Computed values

| Compound | Space group | Case | Method | Remark | Result | measured |
|---|---|---|---|---|---|---|
| MgCdCu2O4 | P4mm | at 7.5 GPa | LAK | - | mean density of states in a window of roughly ±0.2 eV centred on EF 0.246 states/eV per atom | - |
| monoclinic GeSi2 | C2/m | biaxially strained by +1.5% in the (001) plane | PBE+rVV10L | - | theoretical Eg (direct) 0.992 eV | - |
| monoclinic ordered In0.75Al0.25P0.5As0.5 | Cm | - | GW (G₀W₀@PBE) | - | theoretical E_gap 1.25 eV | - |
| Re2Zn | I4/mmm | on the lattice of Re2Al | GGA-PBEsol | without LO-TO splitting | highest-frequency Γ mode without LO–TO splitting 226 1/cm | - |
| β′-AgZn | Pm-3m | - | GGA-PBEsol | - | mean density of states in a window of roughly ±0.2 eV centred on EF 0.243 states/eV per atom; mean Fermi velocity ⟨vF⟩ 14.66 10⁵ m/s; isotropic shear modulus μ (Hill approximation) 26.56 GPa; Young's modulus (Voigt–Reuss–Hill average) 73.92 GPa; elastic constant C11 120.3 GPa; elastic constant C12 110.4 GPa | C11 101.9 GPa (ultrasonic pulse-echo data of Matsuo 1980) |
| monoclinic ordered Ga1.5Al0.5AsBi | Pm | biaxially strained by -2% in the (001) plane | GGA-PBE | - | mean density of states in a window of roughly ±0.2 eV centred on EF 0.101 states/eV per atom; strain energy 7.527 meV per atom; average in-plane normal stress (+ tensile, − compressive) -2.146 GPa | - |
| fluorite-type cobalt disilicide | Fm-3m | external pressure of 6 GPa | GGA-PBE | - | unit-cell parameter a 5.304 Å; ρ_calc 5.123 g/cm³; nearest-neighbor distance averaged over all atoms 2.297 Å; shortest Si–neighbor distance in the first coordination shell 2.297 Å; distance from Si to its farthest first-shell neighbor 2.297 Å; relative volume change -3.072 % | CoSi2 (C1, Fm-3m) at ambient pressure: density 4.98 g/cm³; CoSi2 (fluorite, Fm-3m) at ambient pressure: a = 5.36 Å (298 K) |
| Ga2PAs | R3m | on the lattice of In2PAs | SevenNet-0+D3(BJ) (machine-learned potential) | without LO-TO splitting | highest-frequency Γ mode without LO–TO splitting 268 1/cm | - |